r²SCAN+D4 run on hexagonal ZnO (P6_3mc) finished: cell volume per atom = 11.7 Å³ per atom
DFT-r2SCAN run on trigonal In3Fe2 (P-3m1) finished: cell volume per atom = 19.2 Å³ per atom
MS-PBEl run on rhombohedral AlIn3S6 (R3) finished: cell volume per atom = 21.2 Å³ per atom
optB86b-vdW run on tetragonal NiPtRhW (I-4m2) finished: cell volume per atom = 13.7 Å³ per atom
DFT (LDA) run on hexagonal SrTe (P6_3/mmc), under 4.5 GPa finished: cell volume per atom = 32.1 Å³ per atom
DFT-PBEsol run on Ge8SnSi (Cm) finished: cell volume per atom = 23.6 Å³ per atom
HSE03 run on orthorhombic Ni2Pt (Cmcm) finished: cell volume per atom = 12.9 Å³ per atom
SevenNet-0 (machine-learned potential) run on tetragonal Cd2AsI (I-42d), under 1 GPa finished: cell volume per atom = 34.4 Å³ per atom
PET-MAD-S 1.6 (machine-learned potential) run on tetragonal AlAg2Zn2 (I4/mmm) finished: cell volume per atom = 15.8 Å³ per atom
HISS+SOC run on Au2SnS3 (Cc) finished: cell volume per atom = 25.5 Å³ per atom
PET-OMAD-S (machine-learned potential) run on trigonal InKSe2 (P-3m1) finished: cell volume per atom = 26.8 Å³ per atom [measured: InKSe2 (C2/c): volume 31.17 Å³/atom (diffraction)]
PET-OMAD-S (machine-learned potential) run on Cr3Ge (Pm-3n), -2% biaxial strain in the (001) plane finished: cell volume per atom = 11.3 Å³ per atom
DFT-HSE06 run on monoclinic MoYN3 (P2_1/m) finished: cell volume per atom = 15.2 Å³ per atom
r²SCAN+D3(BJ) run on rhombohedral VHf2C2 (R-3m) finished: cell volume per atom = 13.1 Å³ per atom
r²SCAN+D3(BJ)-ATM+SOC run on tetragonal GaLa2MgN (P4/mmm) finished: cell volume per atom = 22.5 Å³ per atom
DFT-PBEsol run on In4BAs3Sb2 (Cm) finished: cell volume per atom = 26.8 Å³ per atom
SevenNet-l3i5 (machine-learned potential) run on tetragonal WMoO4 (P4/mmm) finished: cell volume per atom = 10.9 Å³ per atom
DFT (LDA) run on rhombohedral ScSiSe3 (R-3) finished: cell volume per atom = 23.0 Å³ per atom
DFT (LDA) run on tetragonal Al4PAs2Sb (P-42m) finished: cell volume per atom = 23.2 Å³ per atom
DFT-HSE06 run on monoclinic BiSbGeO5 (Cm), +0.8% strain applied along the [001] axis finished: cell volume per atom = 14.8 Å³ per atom
DFT-r2SCAN run on V8Au (I4/mmm), -2% biaxial strain in the (001) plane finished: cell volume per atom = 13.4 Å³ per atom
DFT (LDA) run on tetragonal Mg2SSe (P-4m2) finished: cell volume per atom = 23.9 Å³ per atom
r²SCAN+D3(BJ) run on tetragonal CuZnO2 (P4/mmm) finished: cell volume per atom = 9.3 Å³ per atom
r²SCAN+SOC run on Ca4P2HI (R-3m) finished: cell volume per atom = 25.7 Å³ per atom
DFT-PBEsol run on rhombohedral Lu4Ba3O9 (R3), -0.75% strain applied along the [1-100] axis finished: cell volume per atom = 15.8 Å³ per atom [measured: unstrained Lu4Ba3O9 (R3): volume 16.24 Å³/atom (diffraction)]
DFT-PBEsol run on LiAgAl2S4 (I-4) finished: cell volume per atom = 20.1 Å³ per atom
r²SCAN+SOC run on monoclinic Al2AuAg3La2Mg2 (C2) finished: cell volume per atom = 22.4 Å³ per atom
MACE-MPA-0 (machine-learned potential) run on Rb4AuCl3 (Cmmm) finished: cell volume per atom = 38.6 Å³ per atom
HISS run on orthorhombic PtV5 (Cmmm) finished: cell volume per atom = 13.1 Å³ per atom
DFT-PBEsol run on tetragonal TiZrAl2 (P4mm) finished: cell volume per atom = 17.6 Å³ per atom
DFT-HSE06 run on orthorhombic PdPt2Y (Cmmm) finished: cell volume per atom = 17.1 Å³ per atom
DFT-PBEsol run on Li2Nb2Se3S (P3m1) finished: cell volume per atom = 17.1 Å³ per atom